| compound | space group | case | theory | remark | result | experiment |
|---|---|---|---|---|---|---|
| TaAu4 | I4/mmm | (110) surface, 6.2 Å film | r2SCAN+D3(BJ) | - | vacuum work function 4.79 eV | - |
| Zn3STe2 | Imm2 | - | Stillinger-Weber (force field) | without LO-TO splitting | top zone-centre optical mode 419 cm⁻¹ | - |
| CaMoO4 | I41/amd | neutral O vacancy, 48-atom cell | hybrid DFT (HSE06) | - | calculated maximum bandgap in the neighbourhood of the Fermi energy 3.041 eV; calculated E_gap (HOMO-LUMO) 2.243 eV | undoped CaMoO4 (I41/a): band gap = 4.76 eV (single crystal, optical absorption edge) |
| Bi4Ge3O12 | I-43d | Si substituting for Ge, 1 in 6 | hybrid DFT (HSE06) | - | calculated maximum bandgap in the neighbourhood of the Fermi energy 4.993 eV; calculated E_gap (HOMO-LUMO) 4.993 eV | undoped Bi4Ge3O12 (eulytite, I-43d): band gap = 4.1 eV (298 K, approximate) |
| Pd3Co3Fe(0 1 0) slab | Imm2 | 3.5 Å film | DFT (r2SCAN) | - | net magnetic moment μ 1.51 μB per atom | - |
| AlAu4Ti3 | I4/mmm | - | hybrid DFT (HSE06) | doubtful: the cells may be in different spin or electronic states, so their differences needn't come from the stated change | net magnetic moment μ 0.25 μB per atom | - |
| W2S3Te | - | vanadium replacing W (next to 5 S and 1 Te) in a sheet, 1 in 12 | HISS | doubtful | ionization energy 6.23 eV | - |
| CdNaRbO2(0 0 1) slab | C2/c | 9.6 Å film | hybrid DFT (HSE06) | - | electron affinity 1.64 eV | - |